DFT results

crystal, symmetry, system, experiment, theory, result
orthorhombic Ti₃O, No. 65, -, Ti3O (P-31c): volume 13.72 Å³/atom (diffraction), HSE06, average volume per atom 13.2 A^3/atom
ScCu4Al, F-43m, -, -, vdW-DF-C09, average volume per atom 13.6 A^3/atom
rhombohedral Fe₃Cd₂Si, No. 166, +2.4% biaxial strain parallel to (0001), -, mBEEF, total magnetic moment per atom 1.25 μB/atom
monoclinic Zn₄Sr₃BaO₈, No. 6, -, -, PBEsol, low-frequency dielectric constant 15.2
tetragonal Ag₂SiSn, No. 123, -, -, r2SCAN, average volume per atom 19.1 A^3/atom
CuAgMnSiTe4, I-4, -, -, LDA, max. atomic spin moment m_s 4.050 μ_B
Ta3W2Ni, P4/mmm, -, -, r2SCAN+rVV10, DOS within ~0.2 eV of E_F 0.962 states/eV per atom
tetragonal Cu₃SbTe₄, No. 121, -, -, optB88-vdW, ΔH_f -0.04 eV per atom
tetragonal barium orthosilicate (Ba₂SiO₄), No. 139, -, Ba2SiO4 (Pnma): volume 15.84 Å³/atom (diffraction), r2SCAN, average volume per atom 14.0 A^3/atom
tetragonal trititanium aluminide (Ti₃Al), No. 139, -, "Ti3Al (P63/mmc): shear modulus 59 GPa, Young's modulus 144.7 GPa, Poisson's ratio 0.31 (polycrystal, 298 K)", PET-OMAD-S (machine-learned potential), G_VRH 54.29 GPa; modulus of elasticity (Hill average) 139.1 GPa; ΔE (vs. P63/mmc phase) 24.39 meV/atom; ν_VRH 0.281; longitudinal wave velocity of the polycrystalline aggregate 6.386 km s⁻¹; polycrystalline shear wave velocity 3.525 km s⁻¹
Sc2S3, R-3c, -, -, r2SCAN, K_0 88 GPa
9R-barium metasilicate, -, +2.4% biaxial strain parallel to (112̄0), -, PET-OMat-S (machine-learned potential), strain energy 12.72 meV/atom; direction-averaged in-plane stress σ_ip (positive for tension) 6.608 GPa